Computed values

DFT-HSE06 run on orthorhombic Ir3MgY3Zn2 (Amm2, #38) (remark: doubtful: it includes the strain energy of another functional's geometry) finished: E_form = -0.74 eV atom⁻¹
rVV10 run on triclinic Mo3Se7TeTi (P1, #1), neutral Mo-on-Se antisite defect (MoSe) (site 2 of 7), 24-atom cell finished: D(E) averaged from about 0.4 eV below to about 0.4 eV above E_F = 0.346 states/eV per atom
DFT-HSE06 run on wurtzite CdS (P63mc, #186) finished: calculated largest E_g near the Fermi energy = 2.002 eV, calculated HOMO-LUMO gap = 2.002 eV; vs expt.: band gap 2.58 eV (at 1.3 K)
DFT-HSE06 run on rock salt CrN (remark: not the ground state) finished: calculated band gap E_g = 0.00 eV
DFT-PBEsol run on rhombohedral As2Ni2O8Sr (R-3, #148), neutral As-on-Ni antisite defect (AsNi), 52-atom cell, from the pure elements finished: E_f = 1.49 eV
DFT-PBEsol run on trigonal F6NbZn (11-20) surface (P312, #149), 12.5 Å film finished: D(E) averaged from about 0.2 eV below to about 0.2 eV above E_F = 1.258 states/eV per atom
DFT-PBEsol run on tetragonal HgTe5Zn4 (I-4m2, #119) finished: calculated band gap E_g = 0.68 eV
DFT-PBEsol run on monoclinic AlO4W (C2/m, #12), Se substitutional on O (SeO) (site 3 of 3), 1 in 24 finished: calculated largest E_g near the Fermi energy = 0.876 eV, calculated HOMO-LUMO gap = 0.876 eV
WC run on orthorhombic CaF6Zr (Cmme, #67), neutral Ca vacancy (VCa), 32-atom cell finished: M_tot per cell = 2 μ_B, largest atomic spin magnetic moment = 0.446 μ_B
DFT-r2SCAN run on monoclinic CdMg3O7Zn3 (Cm, #8), neutral O vacancy (VO) (site 4 of 7), 28-atom cell finished: average outward movement of the atoms coordinating the defect site = -0.172 Å, largest atomic shift in the host crystal = 0.337 Å
DFT (LDA) run on monoclinic Au3O6Tl (C2/m, #12), ultrathin sheet, 2 layers finished: E_vac − E_CBM = 5.44 eV
DFT-PBEsol run on orthorhombic Al3As3In2P2 (Imm2, #44), neutral Al-on-P antisite defect (AlP) (next to 4 Al), 30-atom cell, from the pure elements finished: E_f = 3.67 eV
mTASK run on orthorhombic AsMgNi2 (010) surface (Cmcm, #63), 9.6 Å film finished: electron work function = 3.29 eV
PBEsol+U run on B1 PbTe, Ni substitutional on Pb (NiPb), 1 in 16 finished: M_tot per cell = 1.998 μ_B, largest atomic spin magnetic moment = 1.510 μ_B
PBEsol+SOC run on orthorhombic AuCoCuNNi (Pmmm, #47) finished: D(E) averaged from about 0.4 eV below to about 0.4 eV above E_F = 0.783 states/eV per atom, largest atomic spin magnetic moment = 1.152 μ_B, max. abs. orbital moment on a single atom = 0.050 μ_B
r2SCAN+rVV10 run on orthorhombic NbNiRh (010) surface (Amm2, #38), 5.4 Å film (remark: doubtful: the cell's symmetry or starting geometry may have kept it from a lower structure) finished: E_surf = 3.05 J m-2
SG4 run on hexagonal B6MoZr2 (10-10) surface (P6/mmm, #191), 4.6 Å film (remark: doubtful: it includes the strain energy of another functional's geometry) finished: E_surf = 3.18 J m-2
DFT-PBEsol run on tetragonal SeSiTh (I4/mmm, #139), neutral Se vacancy (VSe), 30-atom cell, from the pure elements finished: E_f = 3.88 eV
r2SCAN+rVV10 run on TiGeO4 (Pmmm), F substituting for O (next to 1 Ge and 2 Ti), 1 in 24 finished: M_tot per cell = 1 μ_B, largest atomic spin magnetic moment = 0.391 μ_B
DFT-r2SCAN run on monoclinic Al3CuY2 (010) surface (Cm, #8), 6.6 Å film finished: electron work function = 3.91 eV
DFT-r2SCAN run on orthorhombic B2Ir (Pmmn, #59) finished: atomic volume = 9.6 Å³/atom
DFT-r2SCAN run on orthorhombic Ni3Pt3Ti2 (Pmmm, #47) finished: a = 3.716 Å, unit-cell edge length b = 3.799 Å, lattice constant c = 7.558 Å, density = 13.34 g/cm^3, mean nearest-neighbour distance = 2.616 Å, average distance d_avg from Ti to the 12 nearest atoms = 2.662 Å
HISS run on tetragonal HfNi2Si2 (100) surface (P4/nmm, #129), 7.4 Å film finished: electron work function = 4.45 eV
optB88-vdW run on trigonal AlInPSb (P3m1, #156) finished: D(E) averaged from about 0.4 eV below to about 0.4 eV above E_F = 0.114 states/eV per atom